Calculated properties

- GeSi2 [Imm2, #44], +1.6% equibiaxial strain in (001): DFT (LDA) energy difference ΔE with respect to the unstrained lattice 5.281 meV atom⁻¹, average in-plane normal stress (+ tensile, − compressive) 2.558 GPa
- NaLiTaNbO6 [R3, #146], +2.4% [0001] uniaxial strain: DFT-PBE mean lateral strain ε_lat -0.072 %
- WMoO6 [Cmm2, #35], +1.5% [010] uniaxial strain: DFT-PBE volume 14.5 A^3/atom
- Ni2HgSi [P4/mmm, #123], at 4 gigapascals: DFT-PBE calculated bandgap energy 0.00 eV
- SnGe7Si4 [Cm, #8]: MACE-MPA-0 (machine-learned potential) compression modulus 73 GPa
- AuSbSe2 [P4mm, #99]: PBE+D3(BJ) volume 24.2 A^3/atom
- HfPdSi4 [F222, #22], at 20 gigapascals: DFT-PBEsol volume 13.4 A^3/atom
- PdCoOS [R3m, #160], -2.4% [0001] uniaxial strain: DFT-PBEsol volume 12.5 A^3/atom
- ReSSe [P-1], -2% biaxial strain in the (001) plane: HSE06@PBE calculated minimum direct energy gap 1.898 eV [lab value: unstrained ReSSe (alloy, P-1): optical gap = 1.39 eV (exciton peak in optical absorption)]
- lanthanum oxide chloride [P4/nmm, #129], with the lattice vectors of YOCl: DFT (r2SCAN) lowest zone-centre optic mode frequency (negative when imaginary) 132.9 1/cm, average high-frequency dielectric constant 4.375, orientationally averaged refractive index in the long-wavelength limit 2.091, birefringence Δn (ne − no) -0.020
- ScCu2InO4 [P-3m1, #164], +3% equibiaxial strain in (0001): DFT (r2SCAN) calculated bandgap energy 0.98 eV
- CsCl-type nickel monoaluminide: DFT (r2SCAN) c44 135.8 GPa, VRH Poisson's ratio 0.295, isotropic aggregate VP 6.894 km/s, polycrystalline shear wave velocity 3.720 km/s, Debye characteristic temperature from elastic data 544.4 K [lab value: C44 = 112.1 GPa (B2), Poisson's ratio = 0.313 (298 K)]
- tetragonal potassium niobium oxide: B3PW91 calculated bandgap energy 3.15 eV
- hexagonal lanthanum(III) oxide [P-3m1, #164], at 3 gigapascals: GW (G0W0@PBE) calculated bandgap energy 5.17 eV [lab value: La2O3 (P-3m1) at ambient pressure: band gap = 6.0 eV (approximate)]
- AlSc3O6 [R3, #146], -3% [0001] uniaxial strain: DFT-PBE a 5.268 Å, cell parameter along the c axis 13.55 Å, volumetric mass density 3.944 g cm⁻³, avg. NN distance rNN 1.983 Å, min. Sc–1NN distance 2.041 Å, longest Sc–X distance (X = first-shell neighbor) 2.212 Å
- Al5GaAs4Sb2 [P1, #1], +2% (100) biaxial strain, out-of-plane dimension fixed: DFT-PBE conduction-band effective mass 0.06 m0
- TaW3Si8 [Pmmm, #47]: SevenNet-l3i5 (machine-learned potential) (remark: without LO-TO splitting) highest phonon wavenumber at q = 0 (without LO–TO splitting) 464 1/cm
- W4S7Se [Pm, #6], -0.5% [010] uniaxial strain: GFN1-xTB (tight binding) volume 17.2 A^3/atom
- Cs2PdC2 [P-3m1, #164]: HSE06@PBE calculated bandgap energy 2.67 eV
- In2Ga3PAs4 [R3m, #160], at 2 gigapascals: PET-MAD-S 1.6+D3(BJ) (machine-learned potential) volume 23.4 A^3/atom
- MgGeSi2As4 [I-4]: PET-OMat-S (machine-learned potential) lowest zone-centre optic mode frequency (negative when imaginary) 61.24 1/cm
- Ge2SeTe, ultrathin sheet: rev-vdW-DF2 (remark: doubtful) conduction-band effective mass 0.36 m0
- Ag2VAlO4 [Imma, #74]: PBE+U volume 11.3 A^3/atom
- SbTe4 [P4/mcc]: DFT-PBEsol a 6.340 Å, cell parameter along the c axis 7.659 Å, volumetric mass density 6.821 g cm⁻³, avg. NN distance rNN 2.970 Å, min. Sb–1NN distance 3.204 Å, longest Sb–X distance (X = first-shell neighbor) 3.204 Å
- Bi2InSbTe6, ultrathin sheet, +1.5% in-plane biaxial strain: DFT-PBE avg. NN distance rNN 3.051 Å, thickness d from the bottommost to the topmost atom 7.333 Å, min. Sb–1NN distance 2.973 Å, longest Sb–X distance (X = first-shell neighbor) 3.263 Å
- MoSeTe [P63mc, #186]: r2SCAN+rVV10 compression modulus 45 GPa
- HgZnTe2 [P3m1, #156], -0.75% equibiaxial strain in (0001): DFT-PBE a 4.491 Å, cell parameter along the c axis 7.505 Å, volumetric mass density 6.602 g cm⁻³, avg. NN distance rNN 2.730 Å, min. Te–1NN distance 2.682 Å, longest Te–X distance (X = first-shell neighbor) 2.848 Å
- PtNiGe [I-4m2, #119]: r2SCAN+rVV10 (remark: doubtful: it includes the strain energy of another functional's geometry) E_f -0.31 eV atom⁻¹
- HfSiC2 [P3m1, #156]: DFT-PBE (remark: doubtful) conduction-band effective mass 0.62 m0
- ZrCuPb2 [P4/nmm, #129]: DFT-PBEsol volume 21.1 A^3/atom
- CSi2O6 [C2, #5]: MACE-MPA-0 (machine-learned potential) lowest zone-centre optic mode frequency (negative when imaginary) 132.6 1/cm
- NaAgSe [P4/nmm, #129]: hybrid DFT (HSE06) calculated bandgap energy 1.07 eV